| compound | symmetry | case | theory | calculated smallest direct gap [eV] | lab value |
|---|---|---|---|---|---|
| trigonal LaO6SbSn | #149 | - | revTPSS | 3.647 | - |
| hafnium silicate | P2<sub>1</sub>/m, monoclinic | - | DFT-LDA | 5.109 | - |
| Ag<sub>2</sub>InGaSSe<sub>3</sub> | P1, triclinic | - | r2SCANh | 1.395 | - |
| Ga3AlBAs5 | R3m | - | r²SCAN | 0.279 | - |
| Ga<sub>4</sub>P<sub>3</sub>Bi | P-43m, cubic | - | HSE | 0.654 | - |
| GaAl<sub>2</sub>N<sub>3</sub> | P-3m1, trigonal | at 12 GPa | mBJ | 5.737 | GaAl2N3 (alloy, P63mc): band gap = 4.87 eV (film, optical transmittance and reflectance) |
| SnSi5 | I-4m2 | - | r2SCANh | 0.979 | - |
| Ga<sub>4</sub>P<sub>2</sub>AsSb | I-4, tetragonal | lattice parameters set to Al<sub>4</sub>P<sub>2</sub>AsSb values | GGA-PBEsol | 0.597 | - |
| PdTeO<sub>3</sub> | P2<sub>1</sub>/m, monoclinic | - | rVV10 | 0.868 | - |
| Sc<sub>3</sub>In<sub>2</sub>GaN<sub>6</sub> | P3m1, trigonal | [1-100]–[0001] shear strain: +1.12% | GW (G0W0@HSE06) | 2.492 | - |
| KBiTe<sub>2</sub> | R3m, rhombohedral | at 3 GPa | GW (G0W0@r2SCAN) | 2.231 | - |
| RbI<sub>2</sub> | C2/m, monoclinic | lattice parameters set to CsI<sub>2</sub> values | HSE | 2.916 | - |